Calculated properties

formula; space group; case; method; remark; result; measured
LiZnAl4As5; I-4; -; hybrid DFT (HSE06); -; calculated band gap 1.9 eV; -
barium chromate; P21/m; -; DFT-PBE; -; volume 16 Å³/atom; BaCrO4 (Pnma): volume 15.38 Å³/atom (diffraction)
CrVMo2O6; R3; -; r²SCAN+U; the magnetic order is undecided; "maximum local magnetic moment 2.43 Bohr magnetons; μ_0M_s 0.00 T; ferromagnetic stabilization energy relative to the lowest competing magnetic order -78.6 meV per magnetic atom"; -
Na2AsF5; P-1; -; DFT (r2SCAN); -; magnetic moment per atom 0.0 μB per atom; -
FeCuAl2; I4/mmm; -; DFT (r2SCAN); -; calculated band gap 0.0 eV; -
vanadium oxydibromide; C2; -; r²SCAN+rVV10; -; ΔE_f -1.6 eV/atom; -
KH4F5; P422; -; r²SCAN+rVV10; -; volume 13 Å³/atom; -
Li2MnFe2O5; C2; -; DFT (r2SCAN); -; "maximum local magnetic moment 3.67 Bohr magnetons; μ_0M_s 0.00 T; ferromagnetic stabilization energy relative to the lowest competing magnetic order -384 meV per magnetic atom"; -
CmW4C4; I4/m; -; DFT (r2SCAN); -; volume 13 Å³/atom; -
silver molybdate; Fd-3m; -; DFT (r2SCAN); -; magnetic moment per atom 0.0 μB per atom; -
scandium aluminate perovskite; Pnma; -; hybrid DFT (HSE06); -; magnetic moment per atom 0.0 μB per atom; -
CsLu3O4F2; P-3m1; -; HSEsol; -; ΔE_f -3.5 eV/atom; -
VMn2Sb3; P63/mmc; -; DFT (r2SCAN); -; magnetic moment per atom 0.8 μB per atom; -
BiCuF6; P1; -; DFT (r2SCAN); -; magnetic moment per atom 0.0 μB per atom; -
W2NiC2; I4/mmm; nonmagnetic calculation; DFT (r2SCAN); -; ΔE_f 0.2 eV/atom; -
KLaNbMoO6; C2/m; -; DFT (r2SCAN); -; "volumetric mass density 5.90 g cm⁻³; energy above the convex hull of competing phases 30 meV/atom; cohesive energy of the solid 6.21 eV/atom"; -
Li2HfI6; R-3; -; r²SCAN+rVV10; -; "volumetric mass density 5.20 g cm⁻³; cohesive energy of the solid 3.24 eV/atom"; -
SrLaMgOsO6; R3; -; DFT (r2SCAN); -; magnetic moment per atom 0.0 μB per atom; -
cobalt metagermanate; R3c; -; r²SCAN+U; -; volumetric mass density 6.23 g cm⁻³; -
TiVB4; R-3m; -; DFT (r2SCAN); -; volume 8 Å³/atom; -
thallium selenate; P-3m1; -; r²SCAN+rVV10; -; magnetic moment per atom 0.0 μB per atom; -
ZnNi2O4; I41/amd; -; DFT (r2SCAN); -; "volumetric mass density 5.98 g cm⁻³; energy above the convex hull of competing phases -32 meV/atom; cohesive energy of the solid 4.44 eV/atom; DOS at the Fermi level 0.10 per eV per atom"; -
(SOF2)(CSF4); P1; -; hybrid DFT (HSE06); -; calculated minimum direct band gap 4.66 eV; -
Cu3Ge4TcO12; R-3; -; DFT (r2SCAN); -; volume 10 Å³/atom; -
LaMnCoGe2; P4/nmm; -; DFT (r2SCAN); -; calculated band gap 0.0 eV; -
Tb3V2B10; P6/mmm; -; DFT-PBE; -; ΔE_f -0.6 eV/atom; -
CuSc2TiO6; P21/c; -; r²SCAN+U; -; magnetic moment per atom 0.0 μB per atom; -
Rh3Tl4In2; I4/mcm; -; DFT (r2SCAN); -; "volumetric mass density 11.71 g cm⁻³; energy above the convex hull of competing phases 84 meV/atom; cohesive energy of the solid 3.43 eV/atom; DOS at the Fermi level 0.44 per eV per atom"; -
FeThRuO6; P21/m; -; r²SCAN+U; -; "maximum local magnetic moment 3.70 Bohr magnetons; μ_0M_s 0.00 T; ferromagnetic stabilization energy relative to the lowest competing magnetic order -8.8 meV per magnetic atom"; -
LaPtI; P-3m1; -; r²SCAN+rVV10; -; volume 32 Å³/atom; -
Li3Rh4B4; P-1; -; DFT (r2SCAN); -; "volumetric mass density 5.62 g cm⁻³; energy above the convex hull of competing phases 65 meV/atom; cohesive energy of the solid 5.09 eV/atom; DOS at the Fermi level 0.15 per eV per atom"; -
TaVC2; I41/amd; -; DFT (r2SCAN); -; "maximum local magnetic moment 0.82 Bohr magnetons; μ_0M_s 0.00 T; abs((N_↑ − N_↓)/(N_↑ + N_↓)) at E_F 0.0 %; ferromagnetic stabilization energy relative to the lowest competing magnetic order -54 meV per magnetic atom"; -